crystal	space group	system	theory	remark	result	experimental value
ScB₅P₆	#38	-	PBE+D3(BJ)	-	mass density 2.539 g cm⁻³; mean nearest-neighbour (NN) spacing 1.900 Å; a-axis lattice constant 6.250 Å; unit-cell edge length b 3.247 Å; c-axis lattice parameter 18.37 Å; average of the 3 shortest interatomic distances from the Sc site 2.326 Å	-
TlCu₃HfSe₄	#215	-	DFT (PBEsol)	-	mass density 6.455 g cm⁻³; mean nearest-neighbour (NN) spacing 2.539 Å; a-axis lattice constant 6.116 Å; average of the 4 shortest interatomic distances from the Tl site 2.849 Å	-
Si₇Ge	#215	-	r2SCAN meta-GGA	-	mass density 2.739 g cm⁻³; mean nearest-neighbour (NN) spacing 2.362 Å; a-axis lattice constant 5.465 Å; average of the 4 shortest interatomic distances from the Ge site 2.390 Å	-
face-centered cubic Sb	-	-	DFT (PBEsol)	-	mass density 7.778 g cm⁻³; mean nearest-neighbour (NN) spacing 3.325 Å; a-axis lattice constant 4.702 Å; average of the 12 shortest interatomic distances from the Sb site 3.325 Å	a = 4.61 Å (diffraction); Sb (trigonal, R-3m): density 6.62 g/cm³ (293 K)
wurtzite BN	-	-	DFT (PBEsol)	-	mass density 3.502 g cm⁻³; mean nearest-neighbour (NN) spacing 1.560 Å; a-axis lattice constant 2.542 Å; c-axis lattice parameter 4.205 Å; average of the 4 shortest interatomic distances from the B site 1.563 Å	density 3.49 g/cm³ (wurtzite, 296 K), a = 2.55 Å (wurtzite, 300 K)
hexagonal close-packed Lu	-	-	DFT (PBEsol)	-	mass density 10.43 g cm⁻³; mean nearest-neighbour (NN) spacing 3.346 Å; a-axis lattice constant 3.463 Å; c-axis lattice parameter 5.366 Å; average of the 12 shortest interatomic distances from the Lu site 3.404 Å	density 9.835 g/cm³ (hcp, 298 K), a = 3.5, c = 5.55 Å (cph)
GaAlO₃	#148	-	DFT (PBE)	-	mass density 5.104 g cm⁻³; mean nearest-neighbour (NN) spacing 1.899 Å	-
TiMo₂SiC₄	#156	P3m1 ordering, 30% unlike pairs	r2SCAN meta-GGA	-	mass density 5.353 g cm⁻³; mean nearest-neighbour (NN) spacing 1.965 Å; a-axis lattice constant 3.198 Å; c-axis lattice parameter 22.13 Å	-
LaTaO4	P2/c	-	DFT (PBE)	-	mass density 7.554 g cm⁻³; mean nearest-neighbour (NN) spacing 2.018 Å; a-axis lattice constant 5.343 Å; unit-cell edge length b 5.771 Å; c-axis lattice parameter 5.511 Å; β (conventional cell) 96.77 degrees	-
TiLi₂	#194	-	DFT (PBE)	-	mass density 1.995 g cm⁻³; mean nearest-neighbour (NN) spacing 2.727 Å; a-axis lattice constant 5.215 Å; c-axis lattice parameter 8.726 Å; average distance from the Li site to its first coordination shell 2.832 Å	-
YScGaN3	Imm2	-	DFT-LDA	-	mass density 5.903 g cm⁻³; mean nearest-neighbour (NN) spacing 2.175 Å; a-axis lattice constant 3.171 Å; unit-cell edge length b 4.627 Å; c-axis lattice parameter 9.417 Å; average of the 6 shortest interatomic distances from the Ga site 2.223 Å	-
PtMn2	Immm	-	DFT (PBE)	not the ground state	mass density 11.34 g cm⁻³; mean nearest-neighbour (NN) spacing 2.711 Å; a-axis lattice constant 2.814 Å; unit-cell edge length b 3.878 Å; c-axis lattice parameter 8.185 Å; average of the 12 shortest interatomic distances from the Mn site 2.763 Å	-
ScNbB4	P6/mmm	-	r2SCAN meta-GGA	-	mass density 5.267 g cm⁻³; mean nearest-neighbour (NN) spacing 2.017 Å; a-axis lattice constant 3.091 Å; c-axis lattice parameter 6.898 Å; average of the 12 shortest interatomic distances from the Sc site 2.505 Å	-
HfZrSi₂O₈	#47	-	DFT (PBE)	-	mass density 5.842 g cm⁻³; mean nearest-neighbour (NN) spacing 1.910 Å; a-axis lattice constant 2.983 Å; unit-cell edge length b 6.507 Å; c-axis lattice parameter 6.646 Å; average of the 6 shortest interatomic distances from the Si site 1.920 Å	-
Al₃InN₄	#221	-	DFT (PBEsol)	-	mass density 5.438 g cm⁻³; mean nearest-neighbour (NN) spacing 2.126 Å; a-axis lattice constant 4.252 Å; average of the 6 shortest interatomic distances from the In site 2.126 Å	-
ZrHf₃O₈	#25	-	DFT (PBEsol)	-	mass density 5.090 g cm⁻³; mean nearest-neighbour (NN) spacing 1.977 Å; a-axis lattice constant 3.977 Å; unit-cell edge length b 6.434 Å; c-axis lattice parameter 9.623 Å; average of the 5 shortest interatomic distances from the Hf site 2.017 Å	-